DFT results

Calculations on PtSe2TaTe2 (space group P2/m, monoclinic) with rev-vdW-DF2 yield a calculated band gap of 0.00 eV.
Calculations on antifluorite Li2Se with DFT (PBE) yield a mean electron effective mass of 0.38 m_e.
Calculations on Ga2NP (space group P3m1) (-3% biaxial strain in the (0001) plane) with DFT (PBEsol) yield a lattice constant a of 3.408 Å, a lattice constant c of 17.62 Å, a density of 5.182 g/cm³, a mean distance to the nearest neighbour of 2.073 Å, a shortest distance from P to its first shell of neighbours of 2.224 Å and a longest distance from P to its first shell of neighbours of 2.360 Å.
Calculations on ordered VTa0.5Nb0.5O4 (space group C2/m, monoclinic) (-3% biaxial strain parallel to (100)) with PET-OMat-S (machine-learned potential) yield an energy relative to the unstrained cell of 18.26 meV/atom and a mean in-plane stress, positive in tension of -8.177 GPa.
With r2SCAN meta-GGA, we obtain for alpha-CsSnI3 (space group Pm-3m) (-0.8% uniaxial strain along [001]) an energy relative to the unstrained cell of 0.405 meV/atom and a uniaxial stress, positive in tension of -0.340 GPa.
With DFT (PBEsol), we obtain for VO2 (space group P42/mnm) (on the lattice of NbO2) a density of states within about 0.2 eV of the Fermi level of 0.666 states/eV per atom, a spin polarisation near the Fermi level of 98.60 % and a largest spin moment on one atom of 1.092 μB.
With PET-OMAD-S (machine-learned potential), we obtain for CoGe2PdPt2Si2 (space group I4mm, tetragonal) a volume of 14.2 Å³/atom.
Calculations on CaCd4La (space group F-43m) (on the lattice of BaCd4La) with AM05 yield a calculated band gap of 0.00 eV.
With HSE06@PBE, we obtain for AsMgNa (space group P4/nmm, tetragonal) (at a pressure of 1 GPa) a calculated smallest direct gap of 1.866 eV.
Calculations on Al2B3N3P2 (space group Cm) with DFT (PBEsol) (remark: doubtful: it includes the strain energy of another functional's geometry) yield a formation energy of -0.76 eV/atom.
With PBE+D3(BJ), we obtain for Bi2Sb4Se2Te7 (space group C2/m, monoclinic) (uniaxially strained by +0.8% along [010]) a longest distance from Sb to its first shell of neighbours of 3.101 Å and a mean transverse strain of -0.270 %.
With DFT (PBEsol), we obtain for Co3Fe (space group C2/m, monoclinic) (+1.2% biaxial strain parallel to (001)) a volume of 10.7 Å³/atom.
Experiment gives SiSe2 (phase not stated) a band gap of 2.4 eV. With HSE06@PBE, we obtain for SiSe2 (space group I-42d) a calculated band gap of 3.18 eV.
Calculations on CrCsLiO4 (space group F-43m, cubic) with DFT (PBE) yield a bulk modulus of 34 GPa.
Calculations on CCoGa2Ta3 (space group Fd-3m, cubic) with DFT (PBE) yield a volume of 13.9 Å³/atom.
Calculations on O5TaV (space group I4mm, tetragonal) with revPBE yield a calculated smallest direct gap of 0.197 eV.
With PET-OMat-S (machine-learned potential), we obtain for ordered Mo0.5W0.5N (space group P-6m2, hexagonal) a volume of 10.3 Å³/atom.
Calculations on Sr2TiNbO6 (space group P4/mmm) (-3% biaxial strain in the (001) plane, other dimensions held) with MACE-MPA-0 (machine-learned potential) yield an energy relative to the unstrained cell of 34.66 meV/atom and a mean in-plane stress, positive in tension of -15.63 GPa.
With DFT (PBEsol), we obtain for Cu7Zn (space group P2/m) (-3% uniaxial strain along [100]) a volume of 11.5 Å³/atom.
Calculations on Hg2S3Zn (space group I-4m2, tetragonal) with DFT (PBE) yield a formation energy of -0.38 eV/atom.
As measured, unstrained O2Si (P6222) has a volume of 13.23 Å³/atom (diffraction). Calculations on β-quartz O2Si (uniaxially strained by -0.5% along [0001]) with PBE+D3 yield a volume of 13.8 Å³/atom.
Experiment gives BP (cubic, F-43m) a formation enthalpy of -115.5 kJ/mol (298 K). With DFT (PBE), we obtain for wurtzite BP (space group P63mc, hexagonal) a formation energy of -0.42 eV/atom.
Calculations on Ga3N2Sb (space group P63mc, hexagonal) with SCAN yield a density of states within about 0.4 eV of the Fermi level of 0.185 states/eV per atom.
Calculations on GaIn2O6Sc (space group R3, rhombohedral) (+1.5% biaxial strain parallel to (0001)) with MACE-MPA-0 (machine-learned potential) yield a volume of 12.2 Å³/atom.
With DFT (PBE), we obtain for C5GeSi4Sn2 (space group P3m1, trigonal) (+3% biaxial strain parallel to (0001)) a density of states within about 0.4 eV of the Fermi level of 0.083 states/eV per atom, an energy relative to the unstrained cell of 22.21 meV/atom and a mean in-plane stress, positive in tension of 8.516 GPa.
Measurements on Fe3Pd (Pm-3m) find a = 3.818 Å (diffraction). With DFT (PBEsol), we obtain for L12 Fe3Pd (space group Pm-3m, cubic) a density of 9.199 g/cm³, a mean distance to the nearest neighbour of 2.595 Å, a lattice constant a of 3.671 Å and a mean distance from the Fe site to its 12 nearest neighbours of 2.595 Å.
With WC, we obtain for AlN3Sc2 (space group C2/m, monoclinic) a calculated band gap of 0.34 eV.
With DFT (PBEsol), we obtain for As3H2NaO9 (space group P-1, triclinic) (+0.5% biaxial strain parallel to (001)) a mean electron effective mass of 0.51 m_e.
Calculations on Fe6Ni5Pt (space group P4/mmm, tetragonal) (uniaxially strained by -1.6% along [110]) with EAM (force field) yield a volume of 11.5 Å³/atom.
With DFT (PBEsol), we obtain for Ba2GeO6Pb (space group P4/mmm, tetragonal) a volume of 13.8 Å³/atom.
In experiments on unstrained AlN (P63mc), the band gap is 6.28 eV. Calculations on w-AlN (under uniaxial strain of +2% in the [0001] direction, other dimensions fixed) with DFT (PBEsol) yield a calculated band gap of 4.00 eV.
With DFT (PBEsol), we obtain for PbSeTeZn (space group Fmmm, orthorhombic) (at a pressure of 4 GPa) a volume of 23.2 Å³/atom.